How well do first-principles methods describe NaIn(SeO3)2 (Pnma)?

Volume. Calculations give 14.54 Å³/atom with r²SCAN. Measurements give 14.25 Å³/atom (200 K, diffraction).